DFT results

Q: What does HSE06 give for Be2GeO4 (Pc)?
A: The calculated E_gap is 6.08 eV.

Q: What does r²SCAN give for LaThSc2Sb4 (R-3m)?
A: The calculated E_gap is 0.00 eV.

Q: What does HSE06 give for ordered Mg₀.₂₅Zn₀.₇₅O (P4̄3m, No. 215)?
A: The calculated E_gap is 3.06 eV.
In the lab, Mg0.25Zn0.75O (alloy, wurtzite, P63mc) shows a band gap of 3.8 eV (film, 300 K, optical absorption).

Q: What does r²SCAN give for SnTiBiTlO₆ (F4̄3m, No. 216)?
A: The calculated E_gap is 0.12 eV.

Task: estimate the HSE06 result for ScAsS3 (Pnma).
Answer: calculated E_gap 1.71 eV

Q: What does r2SCAN+U give for V₃CrLi₄O₈ (R3̄m, No. 166)?
A: The calculated E_gap is 1.25 eV.

Q: What does HSE06 give for AlBeZnAgSe₄ (I4̄, No. 82)?
A: The calculated E_gap is 2.62 eV.

Task: estimate the evGW0 result for BeBON (R3m).
Answer: calculated E_gap 7.79 eV

Task: estimate the r²SCAN result for Pt₂YLi (Fm3̄m, No. 225).
Answer: calculated E_gap 0.00 eV

Task: estimate the HSE06 result for spinel In₂ZnO₄ (Fd3̄m, No. 227).
Answer: calculated E_gap 2.95 eV

Task: estimate the r2SCANh result for Ge2Si (P43212).
Answer: calculated E_gap 1.52 eV

Task: estimate the HSE06 result for MoAl₂N₄ (I4̄2d, No. 122).
Answer: calculated E_gap 2.64 eV

Task: estimate the HSE06 result for chalcopyrite MgSiAs₂ (I4̄2d, No. 122).
Answer: calculated E_gap 1.81 eV
As measured, MgSiAs2 (I-42d) has a band gap of 1.83 eV.

Q: What does DD-RSH-CAM with spin-orbit coupling give for ZnAl3ZrN5 (P21)?
A: The calculated E_gap is 5.14 eV.

Task: estimate the HSE06 result for HfRu₂Si (Fm3̄m, No. 225).
Answer: calculated E_gap 0.85 eV

Task: estimate the HSEsol result for Sn₆Zn₇K₄Sb₁₀ (R3c, No. 161).
Answer: calculated E_gap 0.45 eV

Task: estimate the r²SCAN result for Th₄Sm₂LaN₇ (P1, No. 1) (remark: 4f levels left out).
Answer: calculated E_gap 0.00 eV

Q: What does HSE06 give for IrPS (Pmn2₁, No. 31)?
A: The calculated E_gap is 1.95 eV.

Q: What does HSE06 give for Al₆Be₅O₁₄ (P2₁, No. 4)?
A: The calculated E_gap is 6.98 eV.

Q: What does r²SCAN give for NdBiTeO6 (P212121) (remark: 4f levels left out)?
A: The calculated E_gap is 3.66 eV.

Task: estimate the HSE06 result for ordered RbInTe₀.₅S₁.₅ (C2/c, No. 15).
Answer: calculated E_gap 2.64 eV

Task: estimate the r²SCAN result for WCu₃SbTe₃ (R3m, No. 160).
Answer: calculated E_gap 0.57 eV

Task: estimate the HSE06 result for WAl₂MgN₄ (P6₃/mmc, No. 194).
Answer: calculated E_gap 1.52 eV

Task: estimate the HSE06+D3 result for Al₂TeSe₄ (I4/m, No. 87).
Answer: calculated E_gap 2.22 eV

Q: What does r²SCAN give for BaTeO₃ (R3m, No. 160)?
A: The calculated E_gap is 1.69 eV.
In experiments on BaTeO3 (P21/m), the band gap is 3.7 eV (powder, diffuse reflectance).

Task: estimate the HSE06 result for Ag₅KSi₃O₉ (P2₁2₁2₁, No. 19).
Answer: calculated E_gap 2.76 eV

Task: estimate the HSE06 result for HfAl4C4 (P-3m1).
Answer: calculated E_gap 0.44 eV

Q: What does HSE06 give for Sb4B2O9 (P21)?
A: The calculated E_gap is 4.56 eV.

Q: What does HSE06 give for PbSr₂RaTe₄ (Cmmm, No. 65)?
A: The calculated E_gap is 2.62 eV.

Q: What does r²SCAN give for CsCl-type CuSc?
A: The calculated E_gap is 0.00 eV.
As measured, CuSc (Pm-3m) has a band gap of 0 eV (CsCl type, a metal, no gap).

Q: What does r²SCAN give for Al₂ZnC₂ (I4̄2d, No. 122)?
A: The calculated E_gap is 0.88 eV.

Task: estimate the r²SCAN result for YAsSe (Pnma, No. 62).
Answer: calculated E_gap 0.00 eV